First-principles data

Ag5Co [P4/mmm] by PET-OMat-S (machine-learned potential) → atomic volume 16.7 Å³ per atom
Ag7Sn [Fm-3m, no. 225] by GFN1-xTB (tight binding) → atomic volume 18.2 Å³ per atom
InAl2BN4 [P-42m, no. 111], at 5 GPa by DFT (r2SCAN) → atomic volume 10.0 Å³ per atom
ScAuGe [F-43m, no. 216], -1.6% [111] uniaxial strain by DFT (PBEsol) → atomic volume 19.6 Å³ per atom; vs experiment: unstrained ScAuGe (P63mc): volume 18.34 Å³/atom (diffraction)
CaAuLi [Cm, no. 8] by optB86b-vdW → atomic volume 21.7 Å³ per atom
Ra3Sr3S2O4 [P-1, no. 2] by DFT (PBEsol) → atomic volume 23.7 Å³ per atom
CdGaSbS [R3m], -2.4% biaxial strain in the (11-20) plane by DFT (PBEsol) → atomic volume 25.8 Å³ per atom
MgTaZn [P4/nmm, no. 129] by r²SCAN+SOC → atomic volume 17.4 Å³ per atom
Li2KI3 [P-4m2, no. 115], at 4 GPa by PET-OMAD-S (machine-learned potential) → atomic volume 28.1 Å³ per atom
CdAt2 [R-3m, no. 166] by HSE06+D3 → atomic volume 39.8 Å³ per atom
TiAl3-type Pd3In [I4/mmm, no. 139], (110) plane strained biaxially by +2% by r²SCAN+SOC → atomic volume 16.3 Å³ per atom
BaBi2O4 [C2/m, no. 12] by DFT (r2SCAN) → atomic volume 20.4 Å³ per atom
MgZn3Te4 [P3m1] by DFT (PBEsol) → atomic volume 29.2 Å³ per atom
GeClI [Pnma, no. 62] by rVV10 → atomic volume 30.6 Å³ per atom
AuSn [P2/m, no. 10] by PET-MAD-S 1.6 (machine-learned potential) → atomic volume 21.6 Å³ per atom; vs experiment: AuSn (P63/mmc): volume 22.35 Å³/atom (diffraction)
RhAg2 [I4/mmm, no. 139] by DFT (r2SCAN) → atomic volume 16.0 Å³ per atom
MgTe [F-43m] by TM → atomic volume 33.1 Å³ per atom; vs experiment: MgTe (P63mc): volume 33.00 Å³/atom (diffraction)
ordered Cd0.25Zn0.75Se0.5Te0.5 [R3m, no. 160] by SCAN+rVV10 → atomic volume 26.5 Å³ per atom
ordered Sr0.5Ca0.5HfN2 [P4mm, no. 99] by r²SCAN+D3(BJ) → atomic volume 16.0 Å³ per atom
MgY4Zn2Al [R-3m] by DFT (r2SCAN) → atomic volume 24.1 Å³ per atom
Ag2GaBSSe3 [P1, no. 1], (001) plane strained biaxially by -1% by MACE-MPA-0 (machine-learned potential) → atomic volume 21.8 Å³ per atom
spinel Si3N4, (111) plane strained biaxially by +1% by MACE-MPA-0 (machine-learned potential) → atomic volume 8.7 Å³ per atom; vs experiment: unstrained Si3N4 (P63/m): volume 10.39 Å³/atom (200 K, diffraction)
Ba2La4SO7 [R3m, no. 160], (0001) plane strained biaxially by +4.5% by DFT (PBEsol) → atomic volume 22.2 Å³ per atom
Cd3Nb2O8 [C2/m] by BLYP → atomic volume 15.4 Å³ per atom
ordered HgSe0.5Te0.5 [I-42d, no. 122] by DFT-LDA → atomic volume 30.7 Å³ per atom
ordered CuIn0.5Al0.5SSe [P1, no. 1] by MACE-MPA-0 (machine-learned potential) → atomic volume 22.0 Å³ per atom
AlTe [R-3m], +1.5% biaxial strain in the (0001) plane by rev-vdW-DF2 → atomic volume 32.2 Å³ per atom
BaPtZn [P6_3/mmc, no. 194] by hybrid DFT (HSE06) → atomic volume 26.5 Å³ per atom
RuNi2Ge4 [R-3m] by DFT (r2SCAN) → atomic volume 14.9 Å³ per atom
TiMoSi4 [C2/m, no. 12] by hybrid DFT (HSE06) → atomic volume 13.6 Å³ per atom
Ge6SiC [R3m, no. 160], +1% [0001] uniaxial strain by HISS → atomic volume 19.4 Å³ per atom
Hf2CS [R3m] by DFT (r2SCAN) → atomic volume 14.8 Å³ per atom